Simulation summary

At the r²SCAN level, rocksalt lithium iodide (crystal structure from r2SCAN with D4 dispersion) shows an electronic permittivity of 3.85. Experimentally, LiI (Fm-3m) has an electronic permittivity of 3.8 (tabulated).
According to PBE, delafossite silver indium oxide in R-3m, rhombohedral has an energy of formation of -1.04 eV/atom.
According to PBE+D3, hawleyite (cadmium(II) sulfide) has an isotropic shear modulus of 15.9 GPa, an isotropic Young's modulus of 43.9 GPa, an isotropic Poisson's ratio of 0.376, an elastic constant C11 of 70.1 GPa, an elastic constant C12 of 53.2 GPa and an elastic constant C13 of 53.2 GPa. In the lab, CdS (P63mc) shows a Young's modulus of 42 GPa and a Poisson's ratio of 0.38. In the lab, CdS (hexagonal, P63mc) shows a shear modulus of 15 GPa (293 K, polycrystal average from single-crystal data).
At the r²SCAN level, α-sodium trioxovanadate(V) shows a calculated band gap of 3.62 eV. As measured, it has a band gap of 3.1 eV (powder, 295 K, diffuse reflectance).
According to revPBE, stibnite Sb2S3 in Pnma (remark: it relaxed far from the starting structure; from a calculation that gave no moduli) has an elastic constant C11 of 1.1 GPa, an elastic constant C12 of 1.0 GPa, an elastic constant C13 of 1.2 GPa, an elastic constant C33 of 13.1 GPa, an elastic constant C44 of 15.8 GPa and an elastic constant C66 of -0.3 GPa.
According to PBE, Heusler-type trimanganese silicide has a lattice constant a of 5.642 Å. Measurements on it find a = 5.722 Å (DO3).
According to BLYP, LiF in Fm-3m has a calculated least direct gap of 8.90 eV. When it is measured, the band gap is 13.7 eV (single crystal, optical absorption).
According to r²SCAN, monoclinic molybdenum(IV) oxide has a cohesive energy of 5.88 eV per atom. When it is measured, the cohesive energy is 5.9898 eV per atom (monoclinic, 0 K).
According to RPBE, CuCd(SeO3)2 in P21/c (remark: it relaxed far from the starting structure) has a volume of 18.0 Å³/atom. Measurements on CuCd(SeO3)2 (P21/c) find a volume of 14.13 Å³/atom (293 K, diffraction).
According to HSE06, corrected for spin-orbit coupling, EuIrGe3 in I4mm has an energy of formation of -0.62 eV/atom.
According to revPBE+D3, chromium monoboride in Cmcm, orthorhombic has a spin moment of Cr of 0.00 μB.
According to vdW-DF3-opt2, elemental silicon has an isotropic shear modulus of 62.3 GPa, an isotropic Young's modulus of 152 GPa, an isotropic Poisson's ratio of 0.221, an elastic constant C11 of 154 GPa, an elastic constant C12 of 59.5 GPa and an elastic constant C13 of 59.5 GPa. In the lab, it shows a shear modulus of 66.5 GPa, a Young's modulus of 165 GPa (single crystal, whisker), a Poisson's ratio of 0.28 (cubic), a C11 of 165.64 GPa (single crystal, 298 K, pure, ultrasonic), a C12 of 63.9 GPa (diamond, 300 K) and a C13 of 63.9 GPa (single crystal, literature standard; sample axes, axes 1 and 2 not cube axes).